crystal & space group & system & functional & remark & result & experiment \\
\hline
ScAlN$_{2}$O$_{8}$ & C2 & - & SevenNet-l3i5 (machine-learned potential) & - & mean atomic volume 11.6 A^3/atom & - \\
Gd$_{5}$Ni$_{2}$Al$_{2}$ & Pbam & - & PBE+U & - & formation energy from the elements -0.36 eV atom⁻¹ & - \\
In$_{3}$Ga$_{2}$P$_{2}$As$_{3}$ & R3m & at 3 GPa & rev-vdW-DF2 & - & mean atomic volume 24.8 A^3/atom & - \\
WGeSi & Cm & -1.6% axial strain in the [001] direction & PBEsol & - & mean atomic volume 14.0 A^3/atom & - \\
TaNb$_{2}$Ru$_{9}$ & P$\bar{3}$m1 & under biaxial strain of -2.4% in the (10$\bar{1}$0) plane, other dimensions fixed & PBEsol & - & average nearest-neighbor distance ⟨d$_{NN}$⟩ 2.657 Å; minimum first-shell distance around Nb 2.658 Å; maximum distance from Nb to its first-shell neighbors 2.707 Å & - \\
Ca3AsBr3 & Pm-3m & - & LDA & - & formation energy from the elements -2.07 eV atom⁻¹ & - \\
PbCaZrSnO$_{6}$ & F$\bar{4}$3m & - & PBE & - & formation energy from the elements -2.28 eV atom⁻¹ & - \\
Mg$_{3}$Cd$_{3}$Zn$_{2}$O$_{8}$ & Pmm2 & +3% (001) biaxial strain & PBE & doubtful & hole effective mass m$_{h}$* harmonically averaged over directions 3.620 m₀ & - \\
CuAl$_{3}$ & R$\bar{3}$m & - & PBE & - & direction-averaged ω$_{p}$ 9.586 eV; Drude plasma frequency for light polarized in the basal plane 9.516 eV; ħω_p,c 9.726 eV; ρ$_{0λ}$ averaged over transport directions 6.771 10⁻¹⁶ Ω m²; ab-plane ρ × λ 6.735 10⁻¹⁶ Ω m²; bulk resistivity × MFP, c direction 6.843 10⁻¹⁶ Ω m² & - \\
PbSnBi$_{2}$ & P3m1 & under biaxial strain of +1.5% in the (0001) plane, other dimensions fixed & LDA & - & calculated VBM–CBM gap 0.00 eV & - \\
LaPb$_{2}$NbO$_{6}$ & Amm2 & - & vdW-DF & - & calculated VBM–CBM gap 2.64 eV & - \\
ε-GaTe & - & - & LDA & doubtful: the gap is so narrow that the bands may be crossed or inverted & calculated VBM–CBM gap 0.09 eV & GaTe (C2/m): band gap 1.79 eV (roughly, extrapolated from 10 K, by photoreflectance, on a single crystal) \\
face-centered cubic Pd & - & - & PBE & - & mean atomic volume 15.4 A^3/atom & volume 14.71 Å³/atom (diffraction) \\
LaSnAlTiO6 & F-43m & -3.6% uniaxial strain along [001] & PBE & - & calculated E$_{g}$^dir 1.829 eV & - \\
Sn2SSe & - & sheet, on the lattice of Ge2SSe & PBEsol & - & average nearest-neighbor distance ⟨d$_{NN}$⟩ 2.652 Å; vertical height h between the lowest and highest atoms 3.301 Å; mean first-shell distance ⟨R⟩ for the Sn site 2.778 Å & - \\
MnFe$_{2}$Al & I4/mmm & - & PET-OMat-S (machine-learned potential) & - & mean atomic volume 11.5 A^3/atom & - \\
Au$_{2}$In$_{6}$Sn & P$\bar{3}$m1 & P3m1 configuration, 17% heteroatomic pairs & PET-MAD-S 1.6 (machine-learned potential) & - & formation energy from the elements -0.18 eV atom⁻¹ & - \\
In$_{3}$GaP$_{4}$ & Amm2 & constrained to the In$_{3}$GaAs$_{4}$ lattice & PBEsol & - & incompressibility 37 GPa & - \\
YInAlN$_{3}$ & I4mm & - & PBE & doubtful & effective mass of electrons 0.20 m₀ & - \\
Fe$_{2}$GaSb & P2$_{1}$ & -2.4% (001) biaxial strain & PBE & - & calculated VBM–CBM gap 0.00 eV & - \\
Fe7Co & P2/m & - & MEAM (force field) & without LO-TO splitting & maximum zone-center phonon frequency (no LO-TO splitting) 296 cm-1 & - \\
SnSi$_{3}$ & Fmm2 & constrained to the GeSi$_{3}$ lattice & PET-OMat-S (machine-learned potential) & - & Hill shear modulus 26.25 GPa; VRH Young's modulus 72.69 GPa & - \\
NbMoAs2 & P-6m2 & +3.6% shear strain between [1-100] and [11-20] & PET-OMat-S (machine-learned potential) & - & ΔE vs. the undeformed cell 4.426 meV per atom; shear stress τ 2.333 GPa & - \\
WMoTe$_{4}$ & - & 2D slab & PBE & - & ionisation energy 4.80 eV & - \\
ScGaB$_{2}$N$_{4}$ & Amm2 & -0.5% axial strain in the [010] direction & PBEsol & - & calculated E$_{g}$^dir 1.981 eV & - \\
Hf$_{2}$TiN$_{3}$ & P$\bar{3}$m1 & -1.5% (0001) biaxial strain & PBEsol & - & out-of-plane strain normal to (0001) 1.326 % & - \\
K2NiF6 & Fm-3m & - & PBE & - & incompressibility 20 GPa & - \\
TaTiO4 & Cmmm & - & PBEsol & - & total magnetic moment per atom 0.10 μ_B/atom & - \\
Hg$_{2}$Zn$_{2}$SeTe$_{3}$ & Pm & +1% (001) biaxial strain & PBE & - & ΔE vs. the undeformed cell 1.213 meV per atom; direction-averaged in-plane stress σ$_{ip}$ (positive for tension) 0.749 GPa & - \\
GaInAsBi & P3m1 & - & LDA & - & ρ 6.707 g/cm3; average nearest-neighbor distance ⟨d$_{NN}$⟩ 2.554 Å; cell parameter a 4.334 Å; lattice constant c 7.130 Å; average Bi-site bond length (4 nearest neighbors) 2.730 Å & - \\
ilmenite NaBiO$_{3}$ & R$\bar{3}$ & - & GLLB-SC & - & effective mass of electrons 0.52 m₀ & - \\
kappa-Fe3AlC & Pm-3m & - & PBEsol & - & single-crystal elastic constant C44 71.81 GPa; largest single-site spin moment (m$_{max}$) 1.026 μ_B; S-wave velocity of the polycrystalline material 4.049 km/s; elastic Debye temperature θ$_{D}$ 615.3 K & - \\